Q: What does r2SCAN give for Ir₂Ni₄In₂BC (space group I4/mmm)?
A: The lattice parameter a is 5.569 Å, the cell parameter along the c axis is 8.071 Å, the ρ_calc is 11.56 g/cm3 and the mean nearest-neighbour (NN) spacing is 2.123 Å.

Q: What does r2SCAN give for MgZn₅S₄Se₂ (space group P3m1)?
A: The lattice parameter a is 3.898 Å, the cell parameter along the c axis is 19.24 Å, the ρ_calc is 4.180 g/cm3 and the mean nearest-neighbour (NN) spacing is 2.369 Å.

Q: What does r2SCAN give for the La-Rh-Zn compound LaRh₂Zn₃ (space group P6/mmm)?
A: The lattice parameter a is 5.421 Å, the cell parameter along the c axis is 4.110 Å, the ρ_calc is 8.586 g/cm3 and the mean nearest-neighbour (NN) spacing is 2.674 Å.

Q: What does r2SCAN give for epsilon1-copper germanide ((001) plane strained biaxially by -0.75%)?
A: The lattice parameter a is 4.147 Å, the lattice constant b is 5.202 Å, the cell parameter along the c axis is 4.563 Å, the ρ_calc is 8.883 g/cm3, the mean nearest-neighbour (NN) spacing is 2.558 Å and the shortest Ge–neighbor distance in the first coordination shell is 2.554 Å.
Experimentally, Cu3Ge (Pmmn) has a = 4.2 Å (on the paper's own axes).

Q: What does r2SCAN give for the barium titanium tantalum oxide Ba₂TiTaO₆ (space group Fm3̄m)?
A: The lattice parameter a is 8.108 Å, the ρ_calc is 7.471 g/cm3 and the mean nearest-neighbour (NN) spacing is 2.191 Å.

Task: estimate the r2SCAN result for ilmenite-type magnesium metagermanate.
Answer: lattice parameter a 4.943 Å, cell parameter along the c axis 13.75 Å, ρ_calc 4.964 g/cm3, mean nearest-neighbour (NN) spacing 1.894 Å and average distance between Ge and its 6 nearest neighbours 1.906 Å
Experiment gives it a = 4.936, c = 13.76 Å (ilmenite, high-pressure form) and a density of 4.97 g/cm³ (ilmenite).

Task: estimate the HSE06 result for NaGeO6I (space group P312) (-2% biaxial strain in the (0001) plane).
Answer: lattice parameter a 4.896 Å, cell parameter along the c axis 5.333 Å, ρ_calc 4.778 g/cm3, mean nearest-neighbour (NN) spacing 1.929 Å, shortest I–neighbor distance in the first coordination shell 1.864 Å and distance from iodine to the furthest atom in its first coordination sphere 1.864 Å

Task: estimate the r2SCAN result for the Ta-Zn-Ga-Al compound TaZnGaAl (space group I4̄m2).
Answer: lattice parameter a 3.761 Å, cell parameter along the c axis 8.699 Å, ρ_calc 9.257 g/cm3 and mean nearest-neighbour (NN) spacing 2.660 Å

Task: estimate the HSE06+D3 result for phosphorus pentafluoride (PF₅) (space group P6₃/mmc) (external pressure of 1.5 GPa) (remark: doubtful: two programs disagree under rVV10).
Answer: lattice parameter a 5.370 Å, cell parameter along the c axis 5.921 Å and volume change -10.13 %
In the lab, PF5 (hexagonal, P63/mmc) at ambient pressure shows a = 5.563, c = 6.176 Å (frozen solid).

Task: estimate the HSE06 result for La₂OSe₂ (space group Ibam).
Answer: lattice parameter a 6.632 Å, lattice constant b 12.10 Å, cell parameter along the c axis 6.061 Å, ρ_calc 6.168 g/cm3 and mean nearest-neighbour (NN) spacing 2.644 Å

Task: estimate the r2SCAN result for the strontium telluride Sr₄Te₃ (space group R3̄m) (external pressure of 0.5 GPa).
Answer: lattice parameter a 4.645 Å, cell parameter along the c axis 45.79 Å, ρ_calc 4.270 g/cm3, mean nearest-neighbour (NN) spacing 3.316 Å, shortest Te–neighbor distance in the first coordination shell 3.311 Å and distance from tellurium to the furthest atom in its first coordination sphere 3.328 Å

Task: estimate the r2SCAN result for the Ru-Ir compound RuIr₃ (space group Pmmm).
Answer: lattice parameter a 2.712 Å, lattice constant b 3.834 Å, cell parameter along the c axis 5.426 Å, ρ_calc 19.95 g/cm3 and mean nearest-neighbour (NN) spacing 2.694 Å

Task: estimate the r2SCAN result for the Mn-Co-Ga compound MnCo₂Ga₃ (space group P4/mmm) ((110) plane strained biaxially by -3.6%).
Answer: lattice parameter a 2.775 Å, cell parameter along the c axis 9.178 Å, ρ_calc 8.994 g/cm3, mean nearest-neighbour (NN) spacing 2.415 Å, shortest Mn–neighbor distance in the first coordination shell 2.543 Å and distance from manganese to the furthest atom in its first coordination sphere 2.775 Å

Q: What does r2SCAN give for greenockite (cadmium sulfide) (uniaxial strain ε = +2% along [0001])?
A: The lattice parameter a is 4.141 Å, the cell parameter along the c axis is 6.909 Å, the ρ_calc is 4.677 g/cm3, the mean nearest-neighbour (NN) spacing is 2.551 Å, the shortest S–neighbor distance in the first coordination shell is 2.551 Å and the distance from sulfur to the furthest atom in its first coordination sphere is 2.563 Å.
Measurements on unstrained CdS (greenockite, hexagonal, P63mc) find a density of 4.82 g/cm³. Measurements on unstrained CdS (wurtzite, P63mc) find a = 4.13, c = 6.74 Å (300 K).

Task: estimate the r2SCAN result for BaPtAs (space group P-6m2).
Answer: lattice parameter a 4.332 Å, cell parameter along the c axis 4.813 Å, ρ_calc 8.648 g/cm3, mean nearest-neighbour (NN) spacing 2.824 Å and average distance between Pt and its 3 nearest neighbours 2.501 Å
In the lab, it shows a = 4.308, c = 4.761 Å (single crystal, 100 K, single-crystal X-ray diffraction).

Task: estimate the r2SCAN+D3(BJ) result for the niobium titanium tin sulfide Nb₂TiSnS₈ (space group P1̄).
Answer: lattice parameter a 6.732 Å, lattice constant b 6.762 Å, cell parameter along the c axis 7.027 Å, ρ_calc 4.064 g/cm3, mean nearest-neighbour (NN) spacing 2.465 Å and average distance between Nb and its 6 nearest neighbours 2.476 Å

Task: estimate the r2SCAN result for Ca4Sc6O13 (space group I-43m).
Answer: lattice parameter a 9.377 Å, ρ_calc 2.570 g/cm3, mean nearest-neighbour (NN) spacing 2.042 Å and average distance between Sc and its 4 nearest neighbours 1.975 Å

Task: estimate the r2SCAN result for ScMnAsO (space group P4/nmm) ((001) plane strained biaxially by +1%).
Answer: lattice parameter a 3.847 Å, cell parameter along the c axis 8.422 Å, ρ_calc 5.084 g/cm3, mean nearest-neighbour (NN) spacing 2.309 Å, shortest As–neighbor distance in the first coordination shell 2.493 Å and distance from arsenic to the furthest atom in its first coordination sphere 2.493 Å

Task: estimate the r2SCAN result for the Ti-Ru compound Ti₃Ru (space group Immm) ((001) plane strained biaxially by +2%).
Answer: lattice parameter a 3.161 Å, lattice constant b 4.574 Å, cell parameter along the c axis 8.886 Å, ρ_calc 6.325 g/cm3, mean nearest-neighbour (NN) spacing 2.617 Å and shortest Ti–neighbor distance in the first coordination shell 2.563 Å

Task: estimate the HSE06 result for the calcium vanadium oxide Ca₂VO₃ (space group Immm) (uniaxial strain ε = +1.6% along [010]).
Answer: lattice parameter a 3.258 Å, lattice constant b 4.709 Å, cell parameter along the c axis 9.738 Å, ρ_calc 3.980 g/cm3, mean nearest-neighbour (NN) spacing 2.254 Å and shortest O–neighbor distance in the first coordination shell 2.214 Å

Task: estimate the r2SCAN+D3(BJ) result for P₃Cl (space group Cmc2₁) (remark: doubtful).
Answer: lattice parameter a 5.500 Å and cell parameter along the c axis 4.464 Å

Q: What does r2SCAN give for the Cu-Sn-Bi compound CuSnBi (space group F4̄3m) (external pressure of 3 GPa)?
A: The lattice parameter a is 6.539 Å, the ρ_calc is 9.296 g/cm3, the mean nearest-neighbour (NN) spacing is 2.831 Å, the shortest Cu–neighbor distance in the first coordination shell is 2.831 Å, the distance from copper to the furthest atom in its first coordination sphere is 2.831 Å and the volume change is -3.936 %.

Task: estimate the r2SCAN result for palmierite-type Ba3Nb2O8 (space group R-3m).
Answer: lattice parameter a 6.062 Å, cell parameter along the c axis 21.36 Å, ρ_calc 5.319 g/cm3, mean nearest-neighbour (NN) spacing 2.030 Å, shortest Nb–neighbor distance in the first coordination shell 1.836 Å and distance from niobium to the furthest atom in its first coordination sphere 1.852 Å
When Ba3Nb2O8 (R-3m) is measured, a = 6.048, c = 21.289 Å (diffraction).

Q: What does r2SCAN give for PtO2 (space group Pa-3)?
A: The lattice parameter a is 4.919 Å, the ρ_calc is 12.67 g/cm3 and the mean nearest-neighbour (NN) spacing is 2.010 Å.
In the lab, PtO2 (P-3m1) shows a density of 10.2 g/cm³.